Simulation summary

PdNi in P-6m2, (11-20) surface, 6.6 Å film; DFT-PBEsol; magnetization M 0.52 Bohr magnetons per atom
vanadium disilicide in Fddd, #70, (001) face, film thickness 12.5 Å; DFT-PBE (remark: doubtful: it includes the strain energy of another functional's geometry); surface energy 1.94 J m-2
Mg2Zn, (001)-oriented film, film thickness ca. 10 Å, {0001} surface in the underlying hexagonal setting, Ag substitution at the outermost Mg positions; DFT-PBE (remark: doubtful); D(E) averaged from about 0.2 eV below to about 0.2 eV above EF 0.379 states/eV per atom
As2Ga3N in P3m1, #156; DFT-PBE; atomic volume 20.1 Å³ per atom
nickel, (001) face, film thickness 12.1 Å; PET-OMat-S (machine-learned potential); surface energy 2.44 J m-2 [expt.: Ni (Fm-3m): mean surface energy 1.94 J/m² (at melting point, in vacuum, zero creep)]
chalcopyrite magnesium silicon phosphide; MACE-MPA-0 (machine-learned potential); atomic volume 21.2 Å³ per atom [expt.: volume 20.65 Å³/atom (diffraction)]
AlBPSb in Pmm2, #25, neutral boron-on-phosphorus antisite defect, 32 atoms per supercell; DFT-PBE (remark: doubtful: the result may have an error that comes from the set-up or the analysis); average outward displacement of the defect's nearest neighbors -0.208 Å
PdNi2 in C2/c, (001) surface, 6.3 Å film; vdW-DF; vacuum work function 4.99 eV
As2In3Sb in P3m1, #156, silicon on the antimony site, 1/4 substitution; DFT-PBEsol; substitution energy E_sub 0.81 eV
Al3Cu2 in P-3m1, #164, (0001) face, film thickness 15.0 Å; DFT-PBEsol; surface energy 1.36 J m-2
3R-tungsten disulfide in R3m, #160, ultrathin sheet, 3 ML; PBE+D3(BJ); calculated Eg 1.15 eV [expt.: WS2 (R3m): optical gap 1.95 eV (film, 1 layer, 295 K, micro-photoluminescence peak)]
S8SnTiW2 in C2/m, #12; r2SCAN+D3(BJ); heat of formation -0.84 eV per atom
BiBr6Sb in C2, #5; MS2 (remark: doubtful: it includes the strain energy of another functional's geometry); heat of formation -0.76 eV per atom
W5Ge4Si6 in P1, neutral Ge vacancy (site 2 of 4), 30-atom cell; DFT-PBEsol; average outward displacement of the defect's nearest neighbors -0.052 Å; maximum host-atom displacement 0.190 Å
magnesium metagermanate ilmenite, (11-20) face, film thickness 9.8 Å; DFT (LDA); ionization potential (IP) 7.26 eV
titanium disilicide, (001)-oriented film, approximately 7 Å thick, with Sn on the outermost Si sites; DFT-PBEsol; D(E) averaged from about 0.2 eV below to about 0.2 eV above EF 0.645 states/eV per atom
AsAu6PS6 in R3, #146; PET-MAD-S 1.6 (machine-learned potential); modulus of rigidity (Hill average) 9.01 GPa; VRH Young's modulus 24.53 GPa; highest Γ-point phonon frequency of the simulation cell 416.2 cm-1; excess enthalpy over a mechanical mixture of R3c Au3PS3 and R3c Au3AsS3 0.900 meV atom⁻¹; Poisson's ratio (Hill) 0.362; longitudinal wave velocity of the polycrystalline aggregate 2.287 km/s
CGe3Si4 in P-43m, #215, nitrogen on the germanium site, 1/12 substitution; DFT-PBE (remark: doubtful: it includes the strain energy of another functional's geometry); substitution energy E_sub 0.38 eV
NOScV in R3m, #160; DFT-PBEsol (remark: doubtful; without LO-TO splitting); highest-frequency Γ mode without LO–TO splitting 631 cm-1
S4TaZr in P2/m, #10, ultrathin sheet, 4 ML; PBE+D3(BJ); average nearest-neighbor distance ⟨dNN⟩ 2.484 Å; vertical distance between the top and bottom atoms 20.28 Å; mean interlayer d-spacing 5.740 Å
Sc2In2AlN5 in R3m; DFT-PBEsol; a 3.173 Å; c-axis lattice parameter 38.40 Å
Al2AsP in R3m, #160, (11-20) face, film thickness 9.9 Å; revPBE; ionization potential (IP) 5.41 eV
alpha-germanium monosulfide, ultrathin sheet, 2 ML; r2SCAN+rVV10; EA 3.46 eV [expt.: GeS (Pnma): electron affinity 4.11 eV (photoemission ionisation energy minus band gap)]
TaWSi4, (010) film, about 8 Å thick ({001} on the underlying tetragonal axes), with Ge for the outermost Si; LDA (VWN); calculated Eg 0.00 eV